## PtSeTe (P3m1, #156), Bi_{Se}, 1 in 9
rev-vdW-DF2 results
remark: doubtful: the average over energy may be far from the value at the Fermi level itself, and can even change the other way
density of states within about 0.4 eV of the Fermi level: 0.304 states/eV per atom

## AgKO4Y2 (C2/m, #12), (010)-oriented surface, 6.8 Å film
PBEsol results
ionization potential: 4.10 eV

## Al4AsPSb2 (Pmm2, #25)
HSE06@PBE results
computed band gap: 1.26 eV

## Mo3N4W (P-6m2, #187), (11-20)-oriented surface, 7.1 Å film
PBE results
remark: doubtful: it includes the strain energy of another functional's geometry
surface energy: 2.36 J/m²

## P2W (Cmc2_1, #36), V_{P}^{0} (5-fold site), 36-atom cell, W-rich
PET-MAD-S 1.6 (machine-learned potential) results
formation energy: 2.33 eV

## gamma-Nb5Si3, H_{i}^{0}, 32-atom cell
PBE results
density of states within about 0.4 eV of the Fermi level: 0.655 states/eV per atom

## HgY (Pm-3m, #221)
r2SCAN results
density of states within about 0.2 eV of the Fermi level: 0.762 states/eV per atom
mean Fermi velocity: 4.828 10⁵ m/s

## Ge5N8Si (I-4, #82), V_{Ge}^{0} (site 2 of 2), 28-atom cell
PBE results
net spin moment of the cell: 4 μB
largest spin moment on one atom: 0.789 μB

## Mg2Hg3STe4 (Cm)
r2SCAN results
computed widest gap near the Fermi level: 0.578 eV
computed gap between filled and empty levels: 0.578 eV

## Bi2Sb2SeTe5 (Pm, #6), nanosheet, 1 layer
HSE06@PBE results
computed smallest direct gap: 1.440 eV

## Co2Ni2Rh (Immm, #71)
PBE results
density of states within about 0.4 eV of the Fermi level: 1.257 states/eV per atom
spin polarisation near the Fermi level: -43.17 %
largest spin moment on one atom: 1.753 μB

## GeHfO8TiZr (P222, #16)
PBEsol results
computed band gap: 2.92 eV

## B33 NiZr, (001)-oriented surface, 8.1 Å film
PBE results
work function: 3.88 eV

## BiTaTe4 (Pmn2_1, #31), (100)-oriented surface, 5.8 Å film
PBEsol results
electron affinity: 4.47 eV

## TiSnAs2Te2 (Imm2)
PBE results
lattice constant a: 3.661 Å
lattice constant b: 5.657 Å
lattice constant c: 13.91 Å
density: 6.591 g/cm³
mean distance to the nearest neighbour: 2.816 Å
shortest distance between two atoms: 2.688 Å

## BiSb5Se3Te6 (P1, #1), Si_{Sb} (site 5 of 5), 1 in 10
rVV10 results
substitution energy: 1.02 eV

## BiNa3Se4 (I-43m, #217), Sb_{Bi}, 1 in 4
HSE06+D3(BJ) results
computed widest gap near the Fermi level: 1.173 eV
computed gap between filled and empty levels: 1.000 eV

## Ge2Se7Sn2Te, nanosheet
r²SCAN+D3(BJ) results
remark: doubtful: it includes the strain energy of another functional's geometry
formation energy: -0.17 eV per atom

## alpha-cristobalite SiO2 (P41212), (100) surface, 10.1 Å film
PBEsol results
computed smallest direct gap: 2.360 eV
measured: bulk SiO2 (P42/mnm): optical gap = 8.75 eV (single crystal, 290 K, optical absorption threshold)

## ZrHf2Ta2N5 (Imm2)
r2SCAN results
density of states within about 0.4 eV of the Fermi level: 0.358 states/eV per atom

## epsilon-InSe (P-6m2, #187), nanosheet, 3 layers
optB88-vdW results
hole mass (harmonic mean over directions): 1.539 m_e

## 2H delafossite CuInO2, (11-20)-oriented surface, 8.3 Å film
PBEsol results
computed smallest direct gap: 0.313 eV

## YTaO4 (P21/c)
MACE-MPA-0 (machine-learned potential) results
elastic Debye temperature: 492.3 K

## Bi3SSe2 (P-3m1, #164)
PBEsol results
formation energy: -0.20 eV per atom

## chalcopyrite AgAlS2 (I-42d, #122), (110)-oriented surface, 6.0 Å film
PW91 results
remark: doubtful: it includes the strain energy of another functional's geometry
surface energy: 0.48 J/m²

## BaO9Sr2Ti3 (P-3m1, #164)
rigid-ion Morse (force field) results
volume: 12.3 Å³ per atom

## Al4As5Ga (I-4, #82), (100)-oriented surface, 9.0 Å film
PBEsol results
electron affinity: 4.39 eV

## RhAsI (P3m1), sheet, 1 layer
PBE+D3(BJ) results
formation energy: -0.09 eV per atom

## Ni3Ta (Pmmn, #59), (001)-oriented surface, 4.5 Å film
r2SCAN results
mean distance to the nearest neighbour: 2.447 Å
distance between the film's outermost nuclei: 2.589 Å
shortest distance between two atoms: 2.431 Å

## CCrTe (Pmn2_1, #31), N_{C}, 25% N
PBE+rVV10L results
density of states within about 0.4 eV of the Fermi level: 0.435 states/eV per atom
spin polarisation near the Fermi level: 54.59 %
net spin moment of the cell: 9.777 μB
largest spin moment on one atom: 2.656 μB

## S3Sn2Te (P3m1, #156), S_{Sn}^{0} (next to 6 S), 24-atom cell
LDA results
density of states within about 0.4 eV of the Fermi level: 0.297 states/eV per atom

## orthorhombic PtSi (Pnma), (010) surface, 7.2 Å film
r2SCAN results
remark: doubtful: it includes the strain energy of another functional's geometry
surface energy: 1.59 J/m²